First-principles data

Within LDA+SOC, C2NbTa (P4/mmm) is found to have a density of states within about 0.2 eV of the Fermi energy of 0.342 states/eV per atom and a mean Fermi velocity ⟨vF⟩ of 8.374 10⁵ m/s. Within DFT-PBEsol, C2Si2SnTi (P3m1) (at 2 GPa) is found to have a density of states within about 0.2 eV of the Fermi energy of 0.429 states/eV per atom and a maximum spin magnetic moment on a single atom of 0.203 μ_B. Within DFT-PBE, face-centered cubic tantalum is found to have a density of states within about 0.2 eV of the Fermi energy of 1.226 states/eV per atom, a mean Fermi velocity ⟨vF⟩ of 5.549 10⁵ m/s and an energy relative to bcc of 238.2 meV atom⁻¹. Hf2CdP2 (P4mm) (at 10 GPa) was studied in DFT-r2SCAN, where its density of states within about 0.2 eV of the Fermi energy equals 0.500 states/eV per atom. SiSn (P-6m2) was studied in DFT-PBE, where its density of states within about 0.2 eV of the Fermi energy equals 0.298 states/eV per atom. Within DFT-PBE, Al3Co4Fe (P4/mmm) ((100) biaxial strain, ε = +2%) is found to have a density of states within about 0.2 eV of the Fermi energy of 0.358 states/eV per atom, a DOS spin polarization near EF of 44.86 %, a maximum spin magnetic moment on a single atom of 2.798 μ_B, a strain energy of 6.401 meV atom⁻¹ and a direction-averaged in-plane stress σip (positive for tension) of 4.780 GPa. BeFeNi2 (P4/mmm) ((001) biaxial strain, ε = +0.75%) was studied in DFT-PBE, where its density of states within about 0.2 eV of the Fermi energy equals 0.539 states/eV per atom, its DOS spin polarization near EF equals -23.00 %, its maximum spin magnetic moment on a single atom equals 2.626 μ_B, its strain energy equals 0.950 meV atom⁻¹ and its direction-averaged in-plane stress σip (positive for tension) equals 1.682 GPa. Co3Mn (Pm-3m) was studied in DFT (LDA), where its density of states within about 0.2 eV of the Fermi energy equals 1.397 states/eV per atom, its mean Fermi velocity ⟨vF⟩ equals 2.779 10⁵ m/s, its DOS spin polarization near EF equals 37.20 % and its maximum spin magnetic moment on a single atom equals 1.756 μ_B. In experiments on Co0.75Mn0.25 (alloy, Fm-3m), the ordered moment is 0.6 μB (for Co, average moment).